compound  space group  system  theory  calculated band gap [eV]  observed
Fe6ZnSi  P4/mmm  -  HSE06  0.0  -
Bi₄Te₄I₃Cl  #8  -  SCAN0  2.3  -
ordered Sn₀.₃₇₅Ge₀.₂₅Si₀.₃₇₅  #156  at 0.5 GPa  OFR2  0.0  -
Cs₂ZnI₃Cl  #71  -  DD-RSH-CAM  3.9  -
rock-salt sodium fluoride  -  -  LDA  6.4  band gap = 11.5 eV (approximate value)
Ag₂B₂S₃Se  #5  -  LDA+SOC  1.7  -
SrMgO₂  #129  -  GW (G0W0 from r2SCAN)  5.4  -
Li₃Te  #221  on the lattice of Ag3Te  HSE06  0.0  -
ZrCu2Ga  Fm-3m  -2.25% uniaxial strain along [111], other dimensions held  r2SCAN+rVV10+SOC  0.0  -
RbCdSbCl₆  #149  -  optB88-vdW  3.5  -
rutile stannic oxide  #136  -  HSE06@PBE  2.7  band gap = 3.6 eV (n-type)
Cs2AgBiCl6 double perovskite  Fm-3m  -2.4% biaxial strain in the (001) plane  HSE06  2.6  unstrained Cs2AgBiCl6 (elpasolite (double perovskite), Fm-3m): band gap = 2.77 eV (powder, indirect)
Hf₂Sb  #139  -  HSE06  0.0  -
NaBe₄P₃  #166  -  r2SCANh  1.6  -
Ir2ZnAl  P4/mmm  -  HSE06  0.0  -
TaW₂Ti₂  #139  on the lattice of TaW2Mo2  PBEsol+SOC  0.0  -
YInF₆  #225  -  r²SCAN  6.8  -
Al₃PAs₂  #44  at 8 GPa  MS2  1.6  -
BaAl₂Te₄  #97  -  LDA  1.3  -
MgCdZn2S4  P-42m  -  HSE06  3.1  -
cubic CsCdCl3  Pm-3m  -  GW (G0W0 from HSE06)  4.3  CsCdCl3 (P63/mmc): optical gap = 4.75 eV (optical absorption)
ordered MgS₀.₅Se₀.₅  #122  -  r²SCAN  3.6  -
NbRh₂Sn  #139  -  AM05  0.0  -
Ba₂Sr₂Bi₂O  #139  -  HSE12+SOC  0.9  -
Zn4As2IBr  I-4  -1.6% biaxial strain in the (100) plane  GLLB-SC  2.2  -
RhNi₂AgAl₄  #123  -  HSE06  0.0  -
Ag₂CdSiSe₂Te₂  #42  -  HSE06  1.0  -
ZnCdSb₂P₂  #1  -  SG4  0.0  -
PbS₂ (lead(IV) sulfide)  #140  -  PBEsol  0.0  -
Na₂Al₂STeSe₂  #5  -  DD-r2SCANH  4.4  -
YScInN₃  #156  -  SCAN  1.6  -
AgCuCdSnSeS3  P1  +1.5% biaxial strain in the (010) plane  HSE06  1.1  -